With SevenNet-0 (machine-learned potential), we obtain for ScYO3 (R-3, No. 148) a bulk modulus B of 153 GPa. Calculations on MnFe2Ni9 (Cmmm, No. 65) (+1.6% (001) biaxial strain) with MACE-MPA-0 (machine-learned potential) yield a volume per atom of 11.4 Å³ per atom. Calculations on Be (P63/mmc, No. 194) with PBEsol yield a volume per atom of 7.9 Å³ per atom. As measured, it has a volume of 8.11 Å³/atom (diffraction). Calculations on MgO (P4/mmm, No. 123) with r2SCAN+rVV10 yield a hole effective mass m_h* harmonically averaged over directions of 2.467 m_e. Calculations on hexagonal K3Bi (P63/mmc) with revPBE (remark: without LO-TO splitting) yield a highest phonon wavenumber at q = 0 (without LO–TO splitting) of 125 cm^-1. With PBEsol, we obtain for ordered In0.75Al0.25As (R3m, No. 160) (-1.6% (0001) biaxial strain) a strain-induced change in total energy of 5.490 meV/atom and an average in-plane normal stress (+ tensile, − compressive) of -2.076 GPa. Calculations on C54 TiSi2 (Fddd) (+1% biaxial strain in the (001) plane) with r2SCAN yield a density of states within about 0.2 eV of the Fermi energy of 0.343 states/eV per atom. Calculations on WTaS4 (P2/m, No. 10) with r2SCAN+rVV10 yield a density of states within about 0.4 eV of the Fermi energy of 0.422 states/eV per atom.